rev-vdW-DF2 gives trigonal Mo1 S4 Te2 W2 [P3m1, No. 156] a volume of 21 Å³ per atom.
PBEsol gives tetragonal I1 La1 O4 Y2 [P4/mmm, No. 123] a volume of 18 Å³ per atom.
rMS-RPBEl gives cubic Ir1 Pt3 [Pm3̄m, No. 221] a volume of 15 Å³ per atom.
EAM (force field) predicts that tetragonal Pd2 Ta3 [I4/mmm, No. 139] (+3% isotropic strain within the (100) plane) has a volume of 18 Å³ per atom.
r2SCAN+D3(BJ) gives monoclinic C₇H₃F₂As [P2₁/m, No. 11] a volume of 13 Å³ per atom.
HSEsol gives tetragonal As1 Ba1 Mn1 [P4/nmm, No. 129] (at 4.5 GPa) (remark: doubtful: it relaxed to a cell whose proportions differ from the given one's by over 8%) a volume of 23 Å³ per atom.
r2SCAN+rVV10 gives monoclinic Hf1 Pt2 S8 Sn1 [P2/m, No. 10] a volume of 21 Å³ per atom.
EAM (force field) gives monoclinic Mo1 W5 [C2/m, No. 12] a volume of 16 Å³ per atom.
PET-OMAD-S (machine-learned potential) gives rhombohedral B2 In1 O6 Tl1 [R3̄, No. 148] (-3% isotropic strain within the (112̄0) plane) a volume of 11 Å³ per atom.
SevenNet-0 (machine-learned potential) gives Ba2Lu2Se5 [Ima2] a volume of 34 Å³ per atom.
PBEsol predicts that tetragonal Co2 Ni1 W1 [P4/mmm, No. 123] (+1.2% uniaxial strain parallel to [001]) has a volume of 11 Å³ per atom.
HSE06 predicts that orthorhombic O4 Pt1 Se1 [Cmcm, No. 63] (at 7.5 GPa) has a volume of 11 Å³ per atom.
PBEsol gives thortveitite-type In₂Si₂O₇ (-3% isotropic strain within the (010) plane) a volume of 12 Å³ per atom. Measurements on unstrained In2Si2O7 (C2/m) find a volume of 11.89 Å³/atom (300 K, diffraction).
PET-OMat-S (machine-learned potential) gives niggliite (PtSn) (+1.5% isotropic strain within the (112̄0) plane) a volume of 21 Å³ per atom. Experiment gives unstrained PtSn (P63/mmc) a volume of 19.91 Å³/atom (diffraction).
PET-OMat-S (machine-learned potential) gives trigonal Au2 Co1 In1 Pd1 [P3m1, No. 156] (+1% uniaxial strain parallel to [0001]) a volume of 19 Å³ per atom.
HSE06 predicts that VCr7 [I4/mmm] has a volume of 11 Å³ per atom.
PBEsol predicts that tetragonal O1 S1 Sb1 [I4/mmm, No. 139] has a volume of 17 Å³ per atom.
rVV10 gives triclinic C₁₀H₅ClO₃ [P1̄, No. 2] (at 6 GPa) a volume of 9 Å³ per atom. As measured, C10H5ClO3 (P-1) at ambient pressure has a volume of 10.95 Å³/atom (100 K, diffraction).
PBEsol predicts that rhombohedral Cl6 In2 K1 Ti1 [R3, No. 146] has a volume of 29 Å³ per atom.
TM predicts that trigonal Ag1 Au2 Ga2 La1 [P3̄m1, No. 164] has a volume of 20 Å³ per atom.
r2SCAN gives orthorhombic Nb6 Pb1 Ti1 [Amm2, No. 38] a volume of 19 Å³ per atom.
r2SCAN gives rhombohedral C4 O1 Ti5 [R3̄m, No. 166] a volume of 10 Å³ per atom.
PBEsol predicts that PbCd4S3Se2 [C2/m] has a volume of 22 Å³ per atom.
PBEsol predicts that hexagonal Cr1 N2 [P6̄m2, No. 187] has a volume of 8 Å³ per atom.
PBEsol predicts that CsCl-type AgLa has a volume of 26 Å³ per atom. Experiment gives it a volume of 26.58 Å³/atom (diffraction).
r2SCAN predicts that monoclinic Al1 B1 In2 N4 [Pm, No. 6] has a volume of 11 Å³ per atom.
GFN1-xTB (tight binding) gives rhombohedral Cu6 Ge1 [R3̄m, No. 166] (at 6 GPa) a volume of 14 Å³ per atom.
PBEsol gives rhombohedral Ca3 O6 S1 [R3̄, No. 148] a volume of 11 Å³ per atom.
r2SCAN predicts that trigonal Ag1 Cu1 F8 Ti1 [P3m1, No. 156] (at 16 GPa) has a volume of 11 Å³ per atom.
PET-OMat-S (machine-learned potential) predicts that hexagonal Ge2 Ni3 Pt1 [P6̄m2, No. 187] has a volume of 13 Å³ per atom.
mBEEF gives tetragonal Cu1 Hg1 Li1 S4 Si1 [I4̄, No. 82] a volume of 20 Å³ per atom.
MACE-MPA-0 (machine-learned potential) gives orthorhombic Mg1 O3 V1 [Cmcm, No. 63] (+2.4% isotropic strain within the (100) plane) a volume of 15 Å³ per atom. In experiments on unstrained Mg1 O3 V1 (Cmmm), the volume is 13.88 Å³/atom (diffraction).